zinc-blende BAs, +2.4% equibiaxial strain in (111), other strain components zero
functional: DFT-PBEsol
calculated bandgap: 1.01 eV
experimental value: unstrained BAs (cubic (zinc blende), F-43m): band gap 1.82 eV (single crystal, 300 K, UV-visible absorption)

GaAlN₂ (gallium aluminum nitride) in R3m, #160, at 3 GPa
functional: GW (G0W0@PBEsol)
calculated bandgap: 4.24 eV

YAlN₂ (yttrium aluminum nitride) in P3m1, #156, ε_biax = -1% in the (0001) plane
functional: DFT (LDA)
calculated bandgap: 1.85 eV

CsCl-type CuSc
functional: DFT (LDA)
calculated bandgap: 0.00 eV
experimental value: band gap 0 eV (CsCl type, a metal, no gap)

calcite CaCO₃
functional: HSE06@PBE
calculated bandgap: 7.23 eV

Mo-Al compound MoAl₃ in Pm3̄m, #221
functional: DFT-PBE
calculated bandgap: 0.00 eV
experimental value: MoAl3 (phase not stated): band gap 0 eV (metallic, no gap)

hexagonal-diamond Ge in P63/mmc, at 1.5 GPa
functional: DFT-PBEsol
calculated bandgap: 0.00 eV

Ga₂AlN₃ (gallium aluminum nitride) in I4̄m2, #119
functional: HSE06@PBE
calculated bandgap: 3.77 eV
experimental value: Ga2AlN3 (alloy, P63mc): band gap 4.09 eV (film, photoluminescence peak)

LiTiO₂ (lithium titanium oxide) in P3̄m1, #164
functional: DFT-r2SCAN
calculated bandgap: 0.00 eV

KNa2Sb in Fm-3m, at 1.5 GPa
functional: PBE0@PBE
calculated bandgap: 2.36 eV
experimental value: KNa2Sb (cubic, Fm-3m): band gap 1.0 eV (p-type photocathode)

antifluorite Li₂S in Fm3̄m, #225
functional: GW (G0W0@PBE)
calculated bandgap: 4.97 eV

Pt in Fm-3m, +3% biaxial strain in the (001) plane, other dimensions held
functional: DFT (LDA)
calculated bandgap: 0.00 eV
experimental value: unstrained Pt (Fm-3m): band gap 0 eV (a metal, no gap)

NaCl-type TlI
functional: DFT-PBE
calculated bandgap: 2.22 eV
experimental value: TlI (Cmcm): band gap 2.8 eV

InGaN₂ (indium gallium nitride) in P4̄m2, #115
functional: HSE06@PBE
calculated bandgap: 1.29 eV
experimental value: In0.5Ga0.5N (alloy, wurtzite, P63mc): band gap 1.75 eV (film, 295 K, optical absorption)

Na2Te in Fm-3m
functional: HSE06@PBE
calculated bandgap: 2.84 eV

rock-salt MgO
functional: DFT-PBE
calculated bandgap: 4.76 eV
experimental value: band gap 7.77 eV

ZB GaAs, ε_biax = -3% in the (111) plane
functional: DFT-PBE
calculated bandgap: 0.30 eV
experimental value: unstrained GaAs (sphalerite, F-43m): band gap 1.43 eV (at Γ)

Na3As-type Na₃Sb
functional: HSE06@PBE
calculated bandgap: 1.04 eV
experimental value: band gap 1.1 eV (hexagonal, Na3As type, n-type)

ZnO (zinc oxide) in F4̄3m, #216, ε_biax = +2% in the (111) plane
functional: HSE06@PBE
calculated bandgap: 2.35 eV
experimental value: unstrained ZnO (zinc blende, F-43m): band gap 3.27 eV

CaZn₂P₂ (calcium zinc phosphide) in P3̄m1, #164
functional: HSE06@PBE
calculated bandgap: 1.57 eV

rutile RhO₂, using the IrO₂ cell parameters
functional: DFT-PBE
calculated bandgap: 0.00 eV

C1 Mo2 Si1 in Pmm2, #25
functional: DFT-r2SCAN
calculated bandgap: 0.00 eV

ScInN₂ (scandium indium nitride) in R3̄m, #166
functional: PW91
calculated bandgap: 1.91 eV

antifluorite Li₂Se
functional: GW (G0W0@PBE)
calculated bandgap: 4.41 eV